Calculated properties

La₇Pd₃ [P6₃mc]
functional: DFT (r2SCAN)
formation energy: -0.53 eV per atom

TbAl₂ [P6/mmm]
functional: DFT (r2SCAN)
density: 5.61 g/cm³
energy above competing phases: 35 meV/atom
states at Fermi level: 0.38 per eV per atom
lab value: TbAl2 (Fd-3m): density 5.807 g/cm³ (X-ray density)

PbAlF₅ [C2/c]
functional: hybrid DFT (HSE06)
calculated least direct gap: 6.84 eV

Lu₃Zr₄Pd₈ [I4/mmm], no spin
functional: DFT (r2SCAN)
volume: 19.0 Å³ per atom

YRh₃C [Pm-3m]
functional: DFT-PBE
density: 9.37 g/cm³
energy above competing phases: -52 meV/atom
cohesive energy: 6.35 eV/atom
states at Fermi level: 0.10 per eV per atom

DyTi₂Ga₄ [I4/mmm]
functional: DFT (r2SCAN)
formation energy: -0.61 eV per atom

HT-clinoenstatite MgSiO₃
functional: DFT (r2SCAN)
calculated least direct gap: 5.65 eV
lab value: MgSiO3 (enstatite, Pbca): band gap 8.8 eV (300 K, normal-incidence specular reflectance)

Hf₂NS₂ (0001) [R-3m]
functional: DFT (r2SCAN)
work function: 5.61 eV

RbVO₃ [Pbcm]
functional: DFT (r2SCAN)
electronic permittivity by r2SCAN: 3.08

Fe₂AlB₂ [Cmmm]
functional: DFT (r2SCAN)
largest atomic moment: 1.56 μB
magnetisation: 0.77 T
size of the spin polarisation at Fermi level: 77 %
lead of parallel spins over the best other order: 15 meV per magnetic atom
lab value: ordered moment 1 μB (orthorhombic AlFe2B2 type, powder, for Fe, magnetometry), saturation moment per atom 0.5 μB (orthorhombic AlFe2B2 type, powder, SQUID magnetometry)

La2RhGa [Amm2], (001) surface
functional: RPBE
remark: relaxed again to a c axis 11% longer than its try's
adsorption energy of N by RPBE: -1.24 eV

20 µm thick 2H-C with a doping concentration of 2×10¹⁵ cm⁻³
functional: VASP (PBE)
breakdown voltage: 4810 V
peak field at breakdown: 3.04 MV/cm
holes' ionisation threshold: 6.47 eV

NiAs-type NiPo (11-20), no spin
functional: r²SCAN+rVV10
work function: 4.34 eV

ZnSe
functional: DD-RSH-CAM with spin-orbit coupling
calculated band gap: 2.97 eV
lab value: band gap 2.58 eV (298 K, direct)

lone Zr in HfO2, 3.25 nm on 1.4 nm of SiO2 with a dipole of +0.4 V
functional: VASP (PBEsol, Makov-Payne)
binding energy: 0.000 eV
log10 of the threshold drift in mV: -0.673
log10 of the gate leakage in A/cm²: -4.77
log10 of the telegraph noise in µV: 2.28

Cs₂TiO₃ [Cmcm]
functional: r²SCAN+rVV10
hole mass in the heaviest direction: 10.16 mₑ
holes' distance to the next band at their edge: 0.20 eV
electrons' least distance to the next band, among the states near their edge: 0.28 eV
holes' least distance to the next band, among the states near their edge: 0.03 eV

crystal of germanium grown at 900 °C with gallium impurities at a density of 10^16.1 cm⁻³
functional: VASP (PBEsol)
log10 of the holes per cm³: 18.78
acceptor level: 0.00790 eV

Ga₃Al₅ [Im-3m]
functional: r²SCAN+rVV10
volume: 16.3 Å³ per atom

Ca[B(OH)₄]₂·2H₂O [P2/c]
functional: r²SCAN+rVV10
formation energy: -1.61 eV per atom

Si(O)(O)–Si dimer bearing H₂N on the left and PH₂ on the right (−0.5% applied strain)
functional: DFT-PBE
strain and crowding energy: 0.62 eV per dimer
ionisation energy: 4.20 eV

Nd2O2Te [I4/mmm]
functional: DFT (r2SCAN)
shear modulus: 38.6 GPa
Young's modulus: 99.4 GPa

Ba5W2O11 [C2/m], interstitial H
functional: r²SCAN+rVV10, against HSE06's band edges
interstitial hydrogen's donor level below the conduction-band bottom: 1.24 eV
defect's acceptor level, above the valence-band top: 2.99 eV
defect's deepest level, from the nearer band edge: 1.24 eV

CaPb₂I₆ (101) [I-4m2]
functional: rev-vdW-DF2
remark: perhaps lowered by a distortion
surface energy: 0.12 J/m²

BaCu [P6₃/mmc]
functional: DFT (r2SCAN)
net magnetic moment: 0.00 μB per atom

Hf₂Br₆Cl [P-1]
functional: vdW-DF-cx
volume: 30.3 Å³ per atom

CuI with S impurities at 10^15.1 cm⁻³, grown at 200 °C under conditions corresponding to 1 on a scale from anion-poor (0) to anion-rich (1)
functional: VASP (PBEsol with hybrid band edges)
log10 of the holes per cm³: 19.03
acceptor level: 0.327 eV
log10 of the compensating charge per cm³: 16.12
log10 of the solubility per cm³: 17.54
supersaturation: -0.115 eV

CoRuP [Pnma]
functional: DFT-PBEsol
volume: 11.3 Å³ per atom

La₃TiSb₅ (10-10) [P6₃/mcm]
functional: r²SCAN+rVV10
work function: 3.32 eV

Li₃TaS₄ [I-42m]
functional: r²SCAN+rVV10
density: 3.29 g/cm³
energy above competing phases: 116 meV/atom
cohesive energy: 4.47 eV/atom

CaCu₅ [P6/mmm]
functional: DFT (r2SCAN)
volume: 14.7 Å³ per atom

ZnNiSb₂F₁₆ (001) [P-1]
functional: HSE06, with the vacuum from r²SCAN+rVV10
ionisation energy by HSE06: 12.36 eV
electron affinity by HSE06: 9.25 eV

30 nm thick Ge layer doped with 4×10²⁰ cm⁻³ Ga on a substrate with 1×10¹⁶ cm⁻³ Sb after annealing for 6 s at 780 °C
functional: VASP (PBE)
active dopant at the surface: 33.6 10¹⁹ cm⁻³